Crystal, Symmetry, Case, Functional, Remark, Result, lab value
Y2GeMoS8, I-4m2, "-3% biaxial strain in the (001) plane, other dimensions held", GGA-PBEsol, -, mean nearest-neighbor separation 2.264 angstrom; shortest Mo nearest-neighbour distance 2.156 angstrom; longest Mo–X distance (X = first-shell neighbor) 2.156 angstrom, -
TiMn2NbO8, Cmmm, -, r²SCAN, not the ground state, density ρ 5.043 g/cm3; mean nearest-neighbor separation 1.931 angstrom; cell length a 6.451 angstrom; unit cell dimension b 6.563 angstrom; c 5.889 angstrom; average nearest-neighbor distance at the 6-coordinate Mn site 1.942 angstrom, -
Ca3GeS, Imma, -, GGA-PBEsol, -, average volume per atom 28 Å^3/atom, -
PtPdSe3S, P2_1, -1.5% strain applied along the [010] axis, HSE06@PBE, -, theoretical E_g 1.1 eV, -
CdZn5S3Se3, P3m1, -, GGA-PBE, -, electron band mass 0.12 m0, -
CrSb2, Fdd2, +1.5% biaxial strain in the (010) plane, GGA-PBE, -, net magnetization 0.0 μ_B/atom, unstrained CrSb2 (I4/mcm): saturation moment per atom 0.4 μB (saturation moment)
Ag3Cu3Sn2, Pmm2, +1.5% biaxial strain in the (001) plane, GGA-PBEsol, -, density of states within about 0.2 eV of the Fermi energy 0.252 states/eV per atom; direction-averaged in-plane stress σ_ip (positive for tension) 1.554 GPa, -
ordered Sn0.125Si0.875C, P3m1, (0001)-plane biaxial strain: -1.2%, r2SCAN+SOC, -, hole conductivity effective mass (directional harmonic mean) 0.716 m0, -
ordered W0.5Mo0.5S1.75Se0.25, Pm, -1% strain applied along the [010] axis, GFN1-xTB (tight binding), -, theoretical E_g 1.4 eV, -
ordered Hf0.75Ti0.25O2, P-43m, -, revPBE, -, theoretical direct band gap 3.568 eV, -
Pb2ZrSnO6, P4mm, -, SCAN, doubtful: it includes the strain energy of another functional's geometry, heat of formation -2.2 eV atom⁻¹, -
GaAlBN3, P3m1, -, GW (G0W0@PBE), -, theoretical E_g 4.1 eV, -